DFT results

We ran PBEsol+U on Ni₅O₈ (space group C2/m) (remark: without LO-TO splitting) and found that its highest Γ-point phonon frequency is 681 1/cm.
When BeMgSe₂ (space group I-42d) is calculated with r2SCAN meta-GGA (remark: without LO-TO splitting), the highest Γ-point phonon frequency is 498 1/cm.
When Cr₄GeSe₈ (space group F-43m) is calculated with r2SCAN meta-GGA (remark: without LO-TO splitting), the highest Γ-point phonon frequency is 291 1/cm.
We ran r2SCAN+rVV10 on ThSnI6 (space group P-31c) (remark: without LO-TO splitting) and found that its highest Γ-point phonon frequency is 162 1/cm.
We ran r2SCAN+rVV10 on Hg₄MgTe₅ (space group P3m1) (remark: without LO-TO splitting) and found that its highest Γ-point phonon frequency is 269 1/cm.
We ran r2SCAN+rVV10 on CuIn4AlSe8 (space group P-42m) (remark: without LO-TO splitting) and found that its highest Γ-point phonon frequency is 365 1/cm.
When Zn₄B₆O₁₂Se (space group I-43m) is calculated with r2SCAN meta-GGA (remark: without LO-TO splitting), the highest Γ-point phonon frequency is 1074 1/cm.
When apatite-type Sr₅As₃O₁₂Cl is calculated with r2SCAN meta-GGA (remark: without LO-TO splitting), the highest Γ-point phonon frequency is 882 1/cm.
When MnInCr4S8 (space group F-43m) is calculated with r2SCAN meta-GGA (remark: without LO-TO splitting), the highest Γ-point phonon frequency is 369 1/cm.
Measurements on SiO2 (P3221) find a highest zone-centre phonon of 1157 cm⁻¹ (1.5 K, infrared reflectivity fit). When alpha-quartz silica (space group P3₂21) is calculated with r2SCAN meta-GGA (remark: without LO-TO splitting), the highest Γ-point phonon frequency is 1164 1/cm.
We ran r2SCAN meta-GGA on scheelite-type sodium pertechnetate (remark: without LO-TO splitting) and found that its highest Γ-point phonon frequency is 941 1/cm.
When Sc₂SiS (space group R-3m) is calculated with r2SCAN meta-GGA (remark: without LO-TO splitting), the highest Γ-point phonon frequency is 376 1/cm.
When RbLaSeS (space group R3m) is calculated with r2SCAN+rVV10 (remark: without LO-TO splitting), the highest Γ-point phonon frequency is 222 1/cm.
When Gd5V2O12 (space group C2) is calculated with r2SCAN+U (remark: without LO-TO splitting), the highest Γ-point phonon frequency is 756 1/cm.
When Pd₂AgS₃ (space group P-3m1) is calculated with r2SCAN meta-GGA (remark: without LO-TO splitting), the highest Γ-point phonon frequency is 339 1/cm.
Experimentally, Nd2O3 (Ia-3) has a highest zone-centre phonon of 539 cm⁻¹ (powder, Raman). We ran r2SCAN meta-GGA on neodymium(III) oxide (Nd₂O₃) (space group Ia-3) (remark: without LO-TO splitting) and found that its highest Γ-point phonon frequency is 548 1/cm.